DFT results

## orthorhombic perovskite CaZrS$_3$, start: r²SCAN
GW (G0W0 from r2SCAN) results
calculated energy band gap: 2.28 eV

## Li$_5$AlO$_4$ (space group Pmmn), (0 1 1) slab
r2SCAN meta-GGA results
valence band maximum below the vacuum level: 4.97 eV

## Ho3OsO7 (space group C2221)
HSE06 hybrid DFT results
remark: 4f levels left out
calculated energy band gap: 2.28 eV

## Zr2ZnIn3 (space group Cmmm)
r2SCAN with the coupling to phonons results
γ (r2SCAN, with SOC correction if any): 7.57 mJ/(mol K²)

## BeFe$_2$O$_4$ (space group Pnma)
r2SCAN+U results
phonon mean free path at 50% cumulative lattice thermal conductivity at 300 K (BTE, r2SCAN+U): 59.6 nm
4-phonon to total scattering rate ratio τ$_{4ph}$⁻¹/τ$_{tot}$⁻¹ for heat-carrying modes (phonon BTE, r2SCAN+U, 300 K): 5.0 %

## YRe$_2$SiC (space group Pnma)
DFT (PBEsol) results
ρ$_{calc}$: 10.84 g/cm³
formation energy with respect to competing phases: -4 meV/atom
total DOS at the Fermi energy: 0.36 per eV per atom

## CdAlSbSe (space group R3m)
r2SCANh results
calculated energy band gap: 1.38 eV

## Li$_4$Ba$_3$As$_4$ (space group Immm), (1 0 0) slab
r2SCAN meta-GGA results
γ$_{surf}$: 0.69 J m-2

## YThN$_2$ (space group P4/mmm)
r2SCAN meta-GGA results
r2SCAN plasma frequency: 5.53 eV
300 K resistivity of 8-nm-wide square nanowires calculated with the r²SCAN functional: 27.4 μΩ-cm
phonon-limited resistivity at 77 K from the Ziman formula (r2SCAN): 0.97 μΩ-cm
τ$_{Drude}$ (300 K, r2SCAN): 12.2 fs
temperature coefficient of resistivity (TCR) due to electron-phonon scattering at 300 K, calculated with r2SCAN: 0.436 % per K
ratio of the largest to the smallest principal resistivity calculated with r2SCAN: 1.06

## Ba$_2$ZnSb$_2$ (space group Ibam)
HSE06 hybrid DFT results
V/N: 36.1 A^3/atom
experiment: volume = 35.37 Å³/atom (200 K, diffraction)

## KCuO (space group I4/mmm), (1 1 0) slab
r2SCAN+U results
valence band maximum below the vacuum level: 3.14 eV

## Ba$_6$PtCu (space group R$\bar{3}$)
r2SCAN meta-GGA results
V/N: 51.6 A^3/atom